Within DD-RSH-CAM, Au substituting for Ti in BaTiO3 [Amm2] (1 in 6) is found to have a calculated gap between filled and empty levels of 2.496 eV, a net spin moment of the cell of 1 μB and a largest spin moment on one atom of 0.385 μB.

Ag substituting for Zn in Ba3Zn2P4 [C2/m] (1 in 8) was studied in DFT-HSE06, where its calculated gap between filled and empty levels equals 0.000 eV.

Zr incorporated on the Hf sublattice in Hf2C [#227] (1 in 32) was studied in DFT-HSE06, where its calculated gap between filled and empty levels equals 0.146 eV.

Cd3HgSe2Te2 [Amm2] was studied in vdW-DF, where its calculated gap between filled and empty levels equals 0.034 eV.

A neutral vacancy on the Sb sublattice in CuSbSe [#62] (24-atom cell) was studied in DFT-r2SCAN, where its calculated gap between filled and empty levels equals 0.000 eV.

Within DFT-PBEsol, a neutral Na vacancy in K2NaFeF6 [Fm-3m] (40-atom cell) is found to have a calculated gap between filled and empty levels of 0.000 eV.

CdHg4Se3Te2 [#8] was studied in DFT-HSE06, where its calculated gap between filled and empty levels equals 0.046 eV.

Within PBEsol+SOC, Ni incorporated on the Al sublattice in 3R-AgAlO2 (25% Ni) is found to have a calculated gap between filled and empty levels of 0.000 eV.

H incorporated on the O sublattice (site 3 of 3) in Ta2Cr2O11 [#166] (1 in 22) was studied in DFT-HSE06, where its calculated gap between filled and empty levels equals 1.997 eV and its net spin moment of the cell equals 1 μB.

C incorporated on the N sublattice (site 4 of 4) in ordered In0.75Al0.25N [#7] (1 in 16) was studied in DFT-HSE06, where its calculated gap between filled and empty levels equals 0.652 eV, its net spin moment of the cell equals 1 μB and its largest spin moment on one atom equals 0.292 μB.

P incorporated on the Si sublattice (site 1 of 8) in SnSi8C [#1] (1 in 32) was studied in DFT-PBEsol, where its calculated gap between filled and empty levels equals 0.000 eV.

In incorporated on the Ti sublattice (5-fold site) in HfTi2GeO8 [#8] (1 in 6) was studied in AM05, where its calculated gap between filled and empty levels equals 0.459 eV.

Fe substituting for Ru in RuAl2 [Fddd] (1 in 16) was studied in AM05, where its calculated gap between filled and empty levels equals 0.052 eV.

Ag2In2SSe3 [#5] was studied in vdW-DF2, where its calculated gap between filled and empty levels equals 0.150 eV.

Zr incorporated on the Sc sublattice (site 1 of 4) in Y3Sc4N7 [#107] (5% Zr) was studied in DFT-PBEsol, where its calculated gap between filled and empty levels equals 0.000 eV.

In incorporated on the Te sublattice in beta-GaTe (1 in 16) was studied in HSE06+D3(BJ), where its calculated gap between filled and empty levels equals 0.000 eV and its calculated widest gap near the Fermi level equals 0.334 eV. As measured, GaTe (P63/mmc) has a smallest direct gap of 1.45 eV (film, optical transmission).

N incorporated on the O sublattice in TiVO3 [#148] (1 in 24) was studied in DFT-HSE06, where its calculated gap between filled and empty levels equals 0.782 eV, its net spin moment of the cell equals 1 μB and its largest spin moment on one atom equals 2.412 μB.

In incorporated on the Ga sublattice (site 6 of 6) in Ga6NP2As3 [#6] (1 in 12) was studied in DFT-r2SCAN, where its calculated gap between filled and empty levels equals 0.000 eV.

Within DFT-r2SCAN, Ga incorporated on the Nb sublattice in Cu3Nb2O8 [#2] (1 in 4) (remark: not the ground state) is found to have a calculated gap between filled and empty levels of 0.563 eV.

Within DFT-HSE06, a neutral vacancy on the Al sublattice (site 4 of 6) in Ga4Al6P5Sb5 [#1] (40-atom cell) is found to have a calculated gap between filled and empty levels of 0.000 eV.

Within DFT (LDA), Br incorporated on the S sublattice (site 4 of 4) in Pb2SnS2Se [#6] (1 in 8) is found to have a calculated gap between filled and empty levels of 0.000 eV.

N incorporated on the O sublattice (4-fold site) in LiScSi2O6 clinopyroxene [#15] (1 in 24) was studied in r²SCAN0, where its calculated gap between filled and empty levels equals 4.337 eV, its net spin moment of the cell equals 1 μB and its largest spin moment on one atom equals 0.620 μB.

Within vdW-DF3-opt2, a neutral vacancy on the In sublattice (site 2 of 4) in In2AlAs2Sb [#1] (24-atom cell) is found to have a calculated gap between filled and empty levels of 0.000 eV.

Ti incorporated on the Al sublattice in delafossite CuAlO2 [#166] (1 in 16) was studied in DFT-HSE06, where its calculated gap between filled and empty levels equals 2.304 eV, its net spin moment of the cell equals 1 μB and its largest spin moment on one atom equals 0.757 μB.

Within N12, a neutral vacancy on the S sublattice (site 2 of 3) in TiMn2S6 [#164] (36-atom cell) (remark: doubtful: the moment doesn't fit the electron count, so bands are partly filled on this k-mesh) is found to have a calculated gap between filled and empty levels of 0.000 eV.

I incorporated on the Te sublattice (next to 1 Pd, 2 Pt and 1 Se) in PtPdTe2Se2 [#7] (1 in 8) was studied in DFT-HSE06, where its calculated gap between filled and empty levels equals 0.000 eV.

Li2TaBiO6 [#146] was studied in DFT-PBEsol, where its calculated gap between filled and empty levels equals 1.655 eV.

N incorporated on the O sublattice (site 3 of 3) in Y2ZrO5 [#15] (1 in 20) was studied in TPSS, where its calculated gap between filled and empty levels equals 1.296 eV.

Within HSEsol, KAgOsCl6 [#149] is found to have a calculated gap between filled and empty levels of 1.641 eV and a largest spin moment on one atom of 1.592 μB.

Cd3HgTe4 [I-42m] was studied in DFT (LDA), where its calculated gap between filled and empty levels equals 0.162 eV.

Within MS0, Nb incorporated on the As sublattice (3-fold site) in monoclinic As2Te3 (1 in 12) (remark: doubtful: the moment doesn't fit the electron count, so bands are partly filled on this k-mesh) is found to have a calculated gap between filled and empty levels of 0.000 eV.

A sheet of MnS2 was studied in PBEsol+SOC, where its calculated gap between filled and empty levels equals 0.000 eV.